DFT results

According to DFT-PBE, an Al-on-Ge substitution in hexagonal Ge3Si3N8 in P-6 (site fraction 1/6) has a unit-cell edge length a of 7.931 angstrom, a lattice parameter c of 3.022 angstrom, an average distance from the dopant site to its 4 nearest neighbors of 1.858 angstrom and an atomic volume change ΔΩ/Ω_0 of 0.253 %.
According to DFT-PBEsol, orthorhombic cadmium metastannate in Pnma has a unit-cell edge length a of 5.609 angstrom, a b of 7.927 angstrom and a lattice parameter c of 5.487 angstrom. Experiment gives CdSnO3 (Pnma) a = 5.577, b = 7.874, c = 5.458 Å (single crystal, 300 K, on the paper's own axes).
At the DFT-PBE level, HfZrTi2N4 in R-3m shows a unit-cell edge length a of 3.134 angstrom, a lattice parameter c of 30.47 angstrom, a density ρ of 8.101 g cm⁻³, an average distance from each atom to its closest neighbor of 2.189 angstrom and a shortest interatomic contact of 2.159 angstrom.
At the DFT-PBEsol level, a P-on-Sb substitution in cubic aluminium antimonide in F-43m (site fraction 1/16) shows a unit-cell edge length a of 6.111 angstrom, an average distance from the dopant site to its 4 nearest neighbors of 2.426 angstrom and an atomic volume change ΔΩ/Ω_0 of -2.198 %.
At the DFT-PBEsol level, an Au-on-Ag substitution (site 3 of 3) in trigonal Al3CuAg in P3m1 (site fraction 1/9) shows a unit-cell edge length a of 4.228 angstrom, a lattice parameter c of 15.49 angstrom, an average distance from the dopant site to its 11 nearest neighbors of 2.740 angstrom and an atomic volume change ΔΩ/Ω_0 of -0.086 %.
At the DFT-PBE level, CoCuGaAs in Pmn21 shows a unit-cell edge length a of 3.359 angstrom, a b of 5.755 angstrom, a lattice parameter c of 5.896 angstrom, a density ρ of 7.784 g cm⁻³, an average distance from each atom to its closest neighbor of 2.359 angstrom and a shortest interatomic contact of 2.320 angstrom.
According to DFT-PBEsol, rhombohedral Zr2Hf3N5 in R-3m has a unit-cell edge length a of 3.194 angstrom and a lattice parameter c of 39.26 angstrom.
At the DFT-PBE level, a Nb-on-Zr substitution in orthorhombic zirconium(IV) oxide in Pnma (site fraction 1/8) shows a unit-cell edge length a of 6.506 angstrom, a b of 4.042 angstrom, a lattice parameter c of 9.707 angstrom, an average distance from the dopant site to its 5 nearest neighbors of 2.000 angstrom and an atomic volume change ΔΩ/Ω_0 of -1.031 %.
According to DFT-PBE, Ge substituting for Ga (site 2 of 3) in GaAlP2 in P1 (1 in 6) has a unit-cell edge length a of 3.905 angstrom, a b of 6.388 angstrom, a lattice parameter c of 10.28 angstrom, an average distance from the dopant site to its 4 nearest neighbors of 2.436 angstrom and an atomic volume change ΔΩ/Ω_0 of 0.587 %.
At the PBE+D3(BJ) level, a Sb-on-Sn substitution (site 2 of 2) in triclinic Sn2TiHfS8 in P1 (site fraction 1/4) shows a unit-cell edge length a of 3.575 angstrom, a b of 6.302 angstrom, a lattice parameter c of 12.08 angstrom, an average distance from the dopant site to its 6 nearest neighbors of 2.579 angstrom and an atomic volume change ΔΩ/Ω_0 of 0.510 %.
According to DFT-PBEsol, a Si-on-Ga substitution (site 2 of 2) in rhombohedral AlGa2InO6 in R3 (site fraction 1/8) has a unit-cell edge length a of 5.062 angstrom, a lattice parameter c of 13.75 angstrom, an average distance from the dopant site to its 6 nearest neighbors of 1.826 angstrom and an atomic volume change ΔΩ/Ω_0 of 0.158 %.
According to DFT-PBE, SrCaCu2O4 in I4/mmm has a unit-cell edge length a of 5.539 angstrom and a lattice parameter c of 6.696 angstrom.
According to DFT-PBEsol, tetragonal Sn2Ge5Si in I-4 has a unit-cell edge length a of 5.885 angstrom and a lattice parameter c of 11.60 angstrom.
At the DFT-PBE level, Cu2NiTi3S8 in R-3m shows a unit-cell edge length a of 6.990 angstrom and a lattice parameter c of 17.50 angstrom.
According to DFT-PBE, a N-on-O substitution (site 1 of 6) in orthorhombic Zr3HfO8 in Amm2 (doped with 12.5% nitrogen) has a unit-cell edge length a of 3.614 angstrom, a b of 7.412 angstrom, a lattice parameter c of 10.37 angstrom, an average distance from the dopant site to its 2 nearest neighbors of 2.110 angstrom and an atomic volume change ΔΩ/Ω_0 of 1.096 %.
At the DFT-r2SCAN level, monoclinic GeSi2 in C2/m shows a unit-cell edge length a of 16.97 angstrom, a b of 3.902 angstrom and a lattice parameter c of 7.805 angstrom.